{"formula": "ThSi2-type YSi2", "sg": "I41/amd", "xc": "r²SCAN", "density of states within about 0.2 eV of the Fermi level [states/eV per atom]": 0.404}
{"formula": "BaGeAs2O8", "sg": "C2/m", "xc": "GGA-PBEsol", "volume [Å³/atom]": 14.0}
{"formula": "CdIn2GeSbAs3", "sg": "Cm", "xc": "GGA-PBEsol", "lowest optical phonon at the zone centre (negative if imaginary) [cm⁻¹]": 40.30}
{"formula": "Pd7Cu", "sg": "Fm-3m", "xc": "r²SCAN", "volume [Å³/atom]": 14.5}
{"formula": "Ca2SbN3", "sg": "C2/c", "xc": "r²SCAN+D3(BJ)-ATM", "energy of formation [eV/atom]": -0.72}
{"formula": "TaPt2", "sg": "Immm", "xc": "r²SCAN", "density [g/cm³]": 20.02, "mean distance to the nearest neighbour [Å]": 2.792, "lattice constant a [Å]": 2.827, "lattice constant b [Å]": 3.928, "lattice constant c [Å]": 8.531, "shortest distance from Pt to another atom [Å]": 2.791}
{"formula": "La2Rh", "sg": "R-3m", "case": "-2.4% biaxial strain in the (0001) plane, other dimensions held", "xc": "r²SCAN", "density of states within about 0.2 eV of the Fermi level [states/eV per atom]": 1.019, "mean Fermi velocity [10⁵ m/s]": 3.728, "energy relative to the unstrained cell [meV/atom]": 10.27, "mean in-plane stress, positive in tension [GPa]": -2.284}
{"formula": "Ti2Rh2BiAs", "sg": "P-4m2", "xc": "optB86b-vdW", "elastic Debye temperature [K]": 295.1}
{"formula": "anti-NiAs-type niobium mononitride", "xc": "LDA", "volume [Å³/atom]": 10.3, "experiment": "volume = 10.55 Å³/atom (diffraction)"}
{"formula": "CdInSbS", "sg": "R3m", "xc": "PET-OMAD-S+D3(BJ) (machine-learned potential)", "volume [Å³/atom]": 28.7}
{"formula": "YCo2Zn", "sg": "R3m", "xc": "GGA-PBEsol", "longitudinal speed of sound in a polycrystal [km/s]": 4.870, "transverse speed of sound in a polycrystal [km/s]": 2.612, "elastic Debye temperature [K]": 342.2}
{"formula": "copper aluminum telluride", "sg": "R3m", "case": "+3% uniaxial strain along [1-100]", "xc": "r²SCAN-L", "density of states within about 0.2 eV of the Fermi level [states/eV per atom]": 0.089, "energy relative to the unstrained cell [meV/atom]": 4.433, "uniaxial stress, positive in tension [GPa]": 1.782}